Pd in Fm-3m, at 10 GPa by PET-OMat-S (machine-learned potential) -> volume per atom 14.5 Å³ per atom [measured: Pd (Fm-3m) at ambient pressure: volume 14.75 Å³/atom (diffraction)]